DFT results

- V5Cr4 (I4/mmm): r²SCAN cell volume per atom 12.3 Å³ per atom
- Co$_{3}$Cu$_{3}$Te$_{8}$ (R$\bar{3}$m), V$_{\mathrm{Co}}^{×}$, 28 atoms per supercell, pure elements as reference: HSE (remark: doubtful: it includes the strain energy of another functional's geometry) E$_{f}$ 1.89 eV
- ordered LiNbSe$_{1.5}$S$_{0.5}$ (P3m1), (11$\bar{2}$0) face, 5.2 Å thick layer: GGA-PBEsol (remark: doubtful: the cell isn't fully relaxed) E$_{surf}$ 1.25 J m-2
- NiGaSnSiO$_{6}$ (R3): r²SCAN theoretical density 6.226 g/cm^3, average nearest-neighbour interatomic distance 1.886 angstrom, cell parameter a 5.122 angstrom, unit-cell parameter c 13.07 angstrom, mean nearest-neighbour (NN) distance of silicon for a coordination number of 6 1.821 angstrom, mean nearest-neighbour (NN) distance of tin for a coordination number of 6 2.232 angstrom
- Ba$_{5}$Sb$_{4}$ (P2$_{1}$/c), S$_{\mathrm{Sb}}$ (7-fold site), site fraction 1/16: PBEsol+D3(BJ) (remark: doubtful) total magnetization of the cell 0.000 μ_B
- TiTa (Cmmm): HSE12 calculated E$_{gap}$ 0.00 eV
- monoclinic As$_{2}$Se$_{3}$ (P2$_{1}$/c), S$_{\mathrm{Se}}$ (site 1 of 3), site fraction 1/24: DD-r2SCANH calculated maximum bandgap in the neighbourhood of the Fermi energy 2.107 eV, calculated energy of the lowest unoccupied state relative to the highest occupied state 2.107 eV [lab value: undoped As2Se3 (P21/c): band gap 1.85 eV]
- ordered Zr$_{2.5}$Ti$_{0.5}$Pt$_{2}$Ni (Pm): HSE electronic density of states near the Fermi level (within about 0.4 eV) 0.558 states/eV per atom
- LaFeAl$_{11}$ (P$\bar{1}$), V$_{\mathrm{Al}}^{×}$ (next to 12 Al, 1 Fe and 1 La), 26-atom supercell: HSE electronic density of states near the Fermi level (within about 0.4 eV) 0.357 states/eV per atom
- ZrNbPd$_{12}$Sb$_{2}$ (I4/mmm): SCAN+rVV10 electronic density of states near the Fermi level (within about 0.4 eV) 0.455 states/eV per atom
- stannite Ag$_{2}$ZnSnS$_{4}$, Mg$_{\mathrm{Sn}}$, site fraction 1/4: r²SCAN substitution energy E$_{sub}$ -0.55 eV
- UNCl (P4/nmm): MACE-MPA-0 (machine-learned potential) cell volume per atom 17.6 Å³ per atom [lab value: volume 17.97 Å³/atom (diffraction)]